hexagonal close-packed Ru / PBE+D3 / isotropic shear modulus 212 GPa / isotropic Young's modulus 525 GPa / isotropic Poisson's ratio 0.240 / elastic constant C11 612 GPa / elastic constant C12 196 GPa / elastic constant C13 180 GPa [observed: shear modulus 172 GPa, Young's modulus 432 GPa (hcp), Poisson's ratio 0.25 (hcp, 298 K, annealed), C11 562.6 GPa (hcp, single crystal, 298 K), C12 188 GPa, C13 168.2 GPa (hcp, single crystal, 298 K, adiabatic)]